Calculated properties

compound  symmetry  case  observed  method  remark  highest-frequency Γ mode without LO–TO splitting [cm⁻¹]
HgZnSe₂  R3m, rhombohedral  -  -  Stillinger-Weber (force field)  without LO-TO splitting  317
Al₂AsP  P-4m2, tetragonal  under uniaxial strain of -1.5% in the [001] direction  -  PBE+D3(BJ)  without LO-TO splitting  425
half-Heusler ScAuSn  F-43m, cubic  -  -  DFT (r2SCAN)  without LO-TO splitting  207
KLuIrO4  I4mm  -  -  vdW-DF-cx  without LO-TO splitting  716
Pb₂SSe  C2/m, monoclinic  -  -  SevenNet-l3i5 (machine-learned potential)  without LO-TO splitting  192
ThO₂  P4₂/mnm, tetragonal  -  ThO2 (Fm-3m): highest zone-centre phonon 466 cm⁻¹ (by Raman spectroscopy, on a single crystal)  DFT (r2SCAN)  without LO-TO splitting  665
PbSnSe₂  Pmm2, orthorhombic  -  -  DFT (PBE)  without LO-TO splitting  91
Tl₂ClBr  R-3m, rhombohedral  -  -  DFT (PBEsol)  without LO-TO splitting  127
Zn₂SSe  P3m1, trigonal  -  -  DFT (PBEsol)  without LO-TO splitting  330
hcp Re  -  under uniaxial strain of +0.8% in the [1-100] direction  -  DFT (PBE)  without LO-TO splitting  114
Mg₃ZnSe₄  P4/mmm, tetragonal  -  -  MACE-MPA-0 (machine-learned potential)  without LO-TO splitting  248
SrCd₂As₂  P-3m1, trigonal  -  -  SevenNet-0 (machine-learned potential)  without LO-TO splitting  150
InLi₃S₂  Cmme, orthorhombic  -  -  revPBE+D3(BJ)  without LO-TO splitting  589
InAlO₃  P6₃/mmc, hexagonal  under uniaxial strain of +1% in the [0001] direction  -  PET-OMat-S (machine-learned potential)  without LO-TO splitting  726
In₂CO  R-3m, rhombohedral  -  -  MACE-MPA-0 (machine-learned potential)  without LO-TO splitting  399
SnGeSiN₄  Pm, monoclinic  -  -  PET-OMAD-S (machine-learned potential)  without LO-TO splitting  958
TaVS₅  I4mm, tetragonal  -  -  SevenNet-l3i5 (machine-learned potential)  without LO-TO splitting  486
AlCu  P4/mmm, tetragonal  ε_biax = +2% in the (110) plane, all other strains zero  -  DFT (PBEsol)  without LO-TO splitting  259
BN  Fmm2, orthorhombic  -1.2% isotropic strain within the (010) plane  unstrained BN (hexagonal, AA' stacking, P63/mmc): highest zone-centre phonon 1367 cm⁻¹ (infrared spectroscopy)  rev-vdW-DF2  without LO-TO splitting  1409
TaS₂  -  two-dimensional structure, +0.75% in-plane biaxial strain  -  DFT (PBEsol)  without LO-TO splitting  373
cubic perovskite PbTiO₃  -  in the unit cell of BaTiO₃  unstrained PbTiO3 (tetragonal perovskite, P4mm): highest zone-centre phonon 626.8 cm⁻¹ (ceramic, 300 K, unpolarised Raman)  DFT (PBEsol)  without LO-TO splitting  442
Ge₃Si  C2/m, monoclinic  -  -  DFT (LDA)  without LO-TO splitting  469
LaLuO2S  P3m1  -  -  SevenNet-l3i5 (machine-learned potential)  without LO-TO splitting  678
TiS2  -  sheet, on the lattice of ZrS2  -  DFT (PBE)  without LO-TO splitting  301
TiSiN2O  Cc  -0.5% uniaxial strain along [001]  -  DFT (PBEsol)  without LO-TO splitting  947
CaSnO₃  Pm-3m, cubic  in the unit cell of SrSnO₃  -  CHGNet 0.3.0 (machine-learned potential)  without LO-TO splitting  610
BaPbZr₂O₆  Cm, monoclinic  -  -  DFT (PBEsol)  without LO-TO splitting  718
ScTaO₄  Cmc2₁, orthorhombic  -  -  CHGNet 0.3.0 (machine-learned potential)  without LO-TO splitting  956
WNb  Pm-3m  at 16 GPa  -  DFT (LDA)  without LO-TO splitting  261
HfAsI  P3m1, trigonal  -  -  PBE+D3(BJ)  without LO-TO splitting  214
CdZnSeTe  P3m1, trigonal  +1% isotropic strain within the (0001) plane  -  DFT (PBEsol)  without LO-TO splitting  183
cubic CaVO₃  -  -  -  MACE-MPA-0 (machine-learned potential)  without LO-TO splitting  547